As measured, PdTe (P63/mmc) has a volume of 21.17 Å³/atom (diffraction). Calculations on kotulskite (PdTe) with vdW-DF-cx yield an average volume per atom of 21 A^3/atom. Calculations on HfSe4V (Cmmm) (uniaxial strain ε = +2% along [100]) with DFT (PBEsol) yield an average volume per atom of 23 A^3/atom. With MACE-MPA-0 (machine-learned potential), we obtain for O3ScY (R-3c) (at a pressure of 4.5 GPa) an average volume per atom of 12 A^3/atom. Calculations on Ag3AsO3 (R3c) (+1% (0001) biaxial strain) with SevenNet-0 (machine-learned potential) yield an average volume per atom of 15 A^3/atom. With RPBE, we obtain for elpasolite Cs2I6LaLi an average volume per atom of 50 A^3/atom. Experimentally, AgI (P63mc) has a volume of 34.03 Å³/atom (diffraction). Calculations on iodargyrite (AgI) with PET-OMAD-S+D3(BJ) (machine-learned potential) yield an average volume per atom of 32 A^3/atom. When InRh (Pm-3m) is measured, the volume is 16.32 Å³/atom (diffraction). With DFT (PBEsol), we obtain for B2 InRh an average volume per atom of 16 A^3/atom. Calculations on CaHfO6SrZr (F-43m) with DFT (PBEsol) yield an average volume per atom of 14 A^3/atom.